Crystal; Symmetry; Functional; Volume [Å³ per atom]; experiment
potassium tungsten oxide K₂WO₄; C2/m; HSE06 hybrid DFT; 19; volume = 18.36 Å³/atom (diffraction)